DFT results

Compound; Symmetry; Case; Theory; Remark; Result; experimental value
sulphotsumoite (Bi3Te2S); -; Mg_Bi (next to 6 Te), substitution level 1/18; HSE06 hybrid DFT; -; "computed width of the largest electronic gap close to EF 0.264 eV; computed energy gap between occupied and unoccupied states 0.000 eV"; -
WAlO4; C2/m; Rh substituting for Al, 1 in 6; DSH; -; "computed width of the largest electronic gap close to EF 2.560 eV; computed energy gap between occupied and unoccupied states 2.560 eV"; -
AuAlS2; Ibam; Si_Al, substitution level 1/8; r2SCAN-L; -; "computed width of the largest electronic gap close to EF 1.126 eV; computed energy gap between occupied and unoccupied states 0.000 eV"; -
Li2PbF6; R3; Ni_Li (site 1 of 2), substitution level 1/8; HISS; doubtful: the moment doesn't fit the electron count, so bands are partly filled on this k-mesh; "computed width of the largest electronic gap close to EF 4.032 eV; computed energy gap between occupied and unoccupied states 0.000 eV; net spin magnetic moment per cell 2 Bohr magnetons; largest local magnetic moment (spin contribution) 1.811 Bohr magnetons"; -
In2Ga6Se7S; P3m1; neutral V_Se (site 3 of 7), supercell size: 48 atoms; DFT-LDA; -; "computed width of the largest electronic gap close to EF 0.408 eV; computed energy gap between occupied and unoccupied states 0.408 eV"; -
HfGeO4; C2/c; B_Ge, substitution level 1/4; r2SCAN meta-GGA; -; "computed width of the largest electronic gap close to EF 4.419 eV; computed energy gap between occupied and unoccupied states 0.000 eV"; -
Ba3RhC3N3; P6_3/m; -; r2SCAN meta-GGA; -; "computed width of the largest electronic gap close to EF 0.552 eV; computed energy gap between occupied and unoccupied states 0.552 eV"; -
palmierite-type Sr3V2O8; -; Sc_Sr (6-fold site), substitution level 1/12; HSE06 hybrid DFT; -; "computed width of the largest electronic gap close to EF 4.628 eV; computed energy gap between occupied and unoccupied states 0.000 eV; net spin magnetic moment per cell 1 Bohr magnetons; largest local magnetic moment (spin contribution) 0.133 Bohr magnetons"; undoped Sr3V2O8 (rhombohedral, R-3m): optical gap 3.85 eV (fundamental absorption boundary, optical absorption)
CaMgGe; P4/nmm; -; HSE06 hybrid DFT; -; "computed width of the largest electronic gap close to EF 0.572 eV; computed energy gap between occupied and unoccupied states 0.572 eV"; -
HfZr2S6; -; sheet; HSE12s; -; "computed width of the largest electronic gap close to EF 2.101 eV; computed energy gap between occupied and unoccupied states 2.101 eV"; -
In3Ga5N8; Pm; neutral V_N (site 6 of 8), supercell size: 32 atoms; HSE06 hybrid DFT; -; "computed width of the largest electronic gap close to EF 2.123 eV; computed energy gap between occupied and unoccupied states 0.000 eV"; -
ScPbIO6; P312; neutral H interstitial, 27-atom cell; HSE06 hybrid DFT; doubtful; computed width of the largest electronic gap close to EF 1.460 eV; -
Zr3TiO8; P-43m; -; M08-SO; -; "computed width of the largest electronic gap close to EF 8.542 eV; computed energy gap between occupied and unoccupied states 8.542 eV"; -
wolframite-type MgWO4; P2/c; Na substituting for Mg, 1 in 4; r2SCAN+rVV10; -; "computed width of the largest electronic gap close to EF 3.427 eV; computed energy gap between occupied and unoccupied states 0.365 eV"; MgWO4 (P2/c): optical gap 4.17 eV (at an unstated temperature, by ultraviolet–visible spectroscopy, on a sample made by solid-state reaction)
H2MnAsO5; C2/c; neutral V_As, supercell size: 36 atoms; r2SCAN meta-GGA; not the ground state; "computed width of the largest electronic gap close to EF 0.709 eV; computed energy gap between occupied and unoccupied states 0.709 eV"; -
rhombohedral LaAlO3; R-3c; vanadium substitutional on lanthanum, substitution level 1/8; HISS; doubtful; computed width of the largest electronic gap close to EF 5.475 eV; undoped LaAlO3 (perovskite, R-3c): band gap 5.6 eV